r2SCAN+D3(BJ) run on TaS2H (space group R3m, rhombohedral) finished: lattice constant a = 3.324 Å, lattice constant c = 18.83 Å
DFT-r2SCAN run on AgCuAsO4 (space group I-4, tetragonal) finished: lattice constant a = 5.667 Å, lattice constant c = 5.893 Å
DFT-HSE06 run on Cs2N3Br (space group P4/mbm, tetragonal) finished: lattice constant a = 6.421 Å, lattice constant c = 8.373 Å, density = 3.730 g/cm³, mean distance to the nearest neighbour = 2.317 Å, shortest distance between two atoms = 1.169 Å
DFT-HSE06 run on Ca2SnS4 (space group Pbam, orthorhombic) finished: lattice constant a = 7.073 Å, lattice constant b = 11.45 Å, lattice constant c = 3.943 Å, density = 3.403 g/cm³, mean distance to the nearest neighbour = 2.619 Å, shortest distance between two atoms = 2.477 Å [experimental value: Ca2SnS4 (orthorhombic, Pnma): density = 2.9256 g/cm³ (calculated from X-ray cell)]
DFT-r2SCAN run on La3RuTe (space group C2/m, monoclinic), I dopant on a Te site (I_Te), substitution level 1/6 (remark: doubtful: the cells may differ in a second way, such as a distortion that only some of them made, so their differences needn't come from the stated change) finished: lattice constant a = 12.29 Å, lattice constant b = 4.503 Å, lattice constant c = 11.82 Å, mean distance from the doped site to its 9 nearest neighbours = 3.623 Å, change in volume per atom = 2.175 %
DFT-r2SCAN run on Pt2ZnGa2 (space group P-3m1, trigonal), Ag dopant on a Pt site (Ag_Pt), dopant: Ag, 16.7% finished: lattice constant a = 4.283 Å, lattice constant c = 5.175 Å, mean distance from the doped site to its 11 nearest neighbours = 2.781 Å, change in volume per atom = 1.772 %
DFT-r2SCAN run on LaSeCl (space group Pnma, orthorhombic) finished: lattice constant a = 7.647 Å, lattice constant b = 4.370 Å, lattice constant c = 9.145 Å [experimental value: a = 7.606, b = 4.335, c = 9.101 Å (on the paper's own axes)]
DFT-r2SCAN run on HfCoNiSi3 (space group R3m, rhombohedral), Pt dopant on a Ni site (Pt_Ni), substitution level 1/4 finished: lattice constant a = 3.892 Å, lattice constant c = 19.89 Å, mean distance from the doped site to its 7 nearest neighbours = 2.585 Å, change in volume per atom = 0.503 %